DFT results

Sc3RhAl3Sn2 in P-62m by GGA-PBEsol => E$_{f}$ -0.74 eV/atom
In$_{3}$As$_{2}$ in P$\bar{3}$m1, No. 164 by MACE-MPA-0 (machine-learned potential) (remark: doubtful: it relaxed to a cell whose proportions differ from the given one's by over 8%) => VRH shear modulus G 5.88 GPa, E$_{Hill}$ 16.59 GPa, C$_{11}$ 45.07 GPa, C$_{12}$ 40.00 GPa, C$_{13}$ 26.13 GPa, C$_{33}$ 27.87 GPa
YScNb2O8 in I-4 by LDA (remark: doubtful: it includes the strain energy of another functional's geometry) => E$_{f}$ -3.51 eV/atom
ScPd$_{4}$InGa$_{2}$ in P4/mmm, No. 123 by MACE-MPA-0 (machine-learned potential) => E$_{f}$ -0.68 eV/atom
GaIn$_{3}$N$_{4}$ in Pmn2$_{1}$, No. 31 by HSE03 => computed lowest direct bandgap 0.978 eV
BaPtInSn2 in Imm2, +1.6% biaxial strain in the (001) plane, other dimensions held by r²SCAN => N(E) within ~0.2 eV of E$_{F}$ 0.417 states/eV per atom, E$_{strained}$ − E$_{unstrained}$ 5.868 meV atom⁻¹, mean in-plane stress σ$_{∥}$ (positive = tensile) 2.065 GPa
LiNO2 in Amm2 by HSEsol => computed lowest direct bandgap 2.759 eV
Sr$_{2}$PtH$_{4}$ in I4/mmm, No. 139 by optB88-vdW (remark: without LO-TO splitting) => highest-frequency Γ mode without LO–TO splitting 1981 1/cm
TiSiC$_{2}$ in P$\bar{4}$m2, No. 115 by GGA-PBEsol (remark: without LO-TO splitting) => highest-frequency Γ mode without LO–TO splitting 762 1/cm
AgAlS2 in P-4m2 by PET-OMat-S (machine-learned potential) => mean atomic volume 21.6 Å³ per atom [lab value: AgAlS2 (P3m1): volume = 18.14 Å³/atom (diffraction)]
Hf$_{4}$PtPd in P4/mmm, No. 123 by RPA@r2SCAN => E$_{f}$ -0.63 eV/atom
SrMgAuAg in R3m, No. 160 by HSEsol => N(E) within ~0.2 eV of E$_{F}$ 0.394 states/eV per atom, mean Fermi speed 8.255 10⁵ m/s